Simulation summary

crystal; symmetry; case; theory; result; experiment
fergusonite samarium orthoniobate; -; -; DFT (r2SCAN); "α_V/3 at room temperature (r2SCAN, full QHA) 13.3 ppm/°C; absolute ratio of negative- to positive-Grüneisen mode contributions to thermal expansion at room temperature, calculated with r²SCAN 0.0 %"; -
Hf₂N₂S; P3̄m1, No. 164; -; DFT (r2SCAN); "highest hole effective mass in any crystal direction 0.59 m_0; valence-band DOS effective mass 0.47 m_0; VB1–VB2 splitting at the VBM 1.00 eV; smallest separation ΔE_min to the next band for near-edge hole states 0.89 eV"; -
AsSeCl; P2₁/c, No. 14; -; r2SCAN+D4; magnetic moment 0.00 μB/atom; -
Ru₂AlB₂; Cmmm, No. 65; spin-restricted; DFT (r2SCAN); E_f -0.38 eV atom⁻¹; -
YBiS₂I₂; Pmm2, No. 25; -; r2SCAN+D4; "smallest separation ΔE_min to the next band for near-edge hole states 0.42 eV; hole effective mass in the lightest direction 0.54 m_0; highest hole effective mass in any crystal direction 1.93 m_0; VB1–VB2 splitting at the VBM 0.75 eV; average in-plane m_e* 0.20 m_0"; -
CdTaVO₆; Cm, No. 8; -; r2SCAN+rVV10; total (electronic + ionic) dielectric constant 95.5; -
cadmium pertechnetate; P3̄m1, No. 164; -; r2SCAN with independent particles and HSE06's gap; "high-frequency dielectric constant ε_∞ in the independent-particle approximation 3.78; Abbe no. 21.0; polarization-dependent absorption edge shift 0.03 eV; maximum theoretical power conversion efficiency (PCE) of a solar absorber layer 500 nm thick 0.0 %; optical absorption coefficient α at 589 nm 0.00 per μm"; -
CsPbBi; Imm2, No. 44; -; r2SCAN+rVV10; E_f -0.42 eV atom⁻¹; -
InGaPS; P3̄m1, No. 164; -; r2SCAN+rVV10, averaged at 300 K; mean hole effective mass m_h* 0.41 m_0; -
thortveitite-type erbium pyrosilicate; -; -; PBEsol, at 300 K with vibrations; atomic volume at room temperature with phonon contributions (PBEsol) 12.75 Å³/atom; Er2Si2O7 (P21/c): volume 12.69 Å³/atom (diffraction)
YGaS₂; R3̄m, No. 166; -; r2SCAN+rVV10; "highest hole effective mass in any crystal direction 0.34 m_0; VB1–VB2 splitting at the VBM 1.98 eV; minimum energy separation to the next conduction band for states near the CBM 0.64 eV; smallest separation ΔE_min to the next band for near-edge hole states 1.88 eV"; -
Ac₂Hg₂InGa₅; P4̄m2, No. 115; -; linear response in PBEsol; electron-phonon coupling parameter λ_el-ph 0.24; -
Zn4TiSnO8; Pmc21; -; PBE0; mean atomic volume 11.2 Å³/atom; -
Ti₃Mo; Cmcm, No. 63; -; DFT (r2SCAN); "mass per unit volume 5.99 g cm⁻³; signed distance to the hull of all other phases (positive above) 64 meV atom⁻¹; E_coh per atom 4.92 eV atom⁻¹; DOS at E_F 1.17 per eV per atom"; -
Na₂HgSe₂; Ibam, No. 72; -; GW (G₀W₀@r2SCAN); calculated energy gap 2.06 eV; -
Th₂COF₂; R3m, No. 160; -; the Bethe-Salpeter equation (on r2SCAN's bands); "S_1 exciton binding energy (BSE) 0.541 eV; energy separation from S_1 to the first bright excitonic state 0.000 meV; total oscillator strength of the lowest bright exciton 1.02 per nm³; f_osc (first bright exciton, optimal polarization) 1.5 per nm³; singlet–triplet energy gap ΔE_ST 89.3 meV"; -
V₃RhH; Amm2, No. 38; -; r2SCAN+rVV10; "maximum zone-center phonon frequency without the nonanalytic correction 1542 cm⁻¹; minimum optical vibrational frequency 147 cm⁻¹; frequency ω for in-phase motion of hydrogen and its periodic copies 1423 cm⁻¹"; -
Li6In2AsP3; C2; no spin; DFT (r2SCAN); mass per unit volume 3.29 g cm⁻³; -
LiYCu₂P₂; P3̄m1, No. 164; -; DFT-PBEsol; mean atomic volume 14.5 Å³/atom; -
RhPdH2; P4/nmm; -; DFT-PBEsol; mean atomic volume 8.2 Å³/atom; -
BaZnB2O5; C2; -; r2SCAN+rVV10; E_f -2.65 eV atom⁻¹; -
Mo₂H₃; P3̄m1, No. 164; -; DFT (r2SCAN); "mass per unit volume 8.38 g cm⁻³; signed distance to the hull of all other phases (positive above) 1 meV atom⁻¹; E_coh per atom 3.65 eV atom⁻¹; DOS at E_F 0.29 per eV per atom"; -
Sr₃MgGe₂O₈; P3̄m1, No. 164; -; DFT (r2SCAN); mean atomic volume 13.5 Å³/atom; -
ordered Sn₀.₂₅Ge₀.₇₅Te; R3m, No. 160; -; r2SCAN+rVV10; calculated energy gap 0.09 eV; -
PdZr₃S₆; P31m, No. 157; -; r2SCAN, under hydrostatic pressure; bulk modulus B under hydrostatic conditions 50 GPa; -
RaAu₂; P6/mmm, No. 191; -; DFT-PBEsol; "ω_log 6.0 meV; λ × mean-squared phonon energy 13 meV²"; -
disodium disilicate; Ccc2, No. 37; -; r2SCAN+rVV10; magnetic moment 0.00 μB/atom; -
LaNi₄Zn; P6̄m2, No. 187; -; DFT-PBEsol; electrical resistivity of a square nanowire 8 nm wide at room temperature 33.0 uOhm cm; -
GaBAs₂; I4̄2d, No. 122; -; hybrid DFT (HSE06); calculated energy gap 1.50 eV; -
GaHf₂NbO₈; I4̄, No. 82; -; DFT (r2SCAN); E_f -3.17 eV atom⁻¹; -
CsHgSb; P6₃/mmc, No. 194; -; DFT-PBEsol; E_f -0.40 eV atom⁻¹; -
AuCu3-type ThSn₃; -; -; r2SCAN, at 300 K with vibrations; vibrationally corrected r²SCAN volume at room temperature 27.12 Å³/atom; volume 26.31 Å³/atom (diffraction)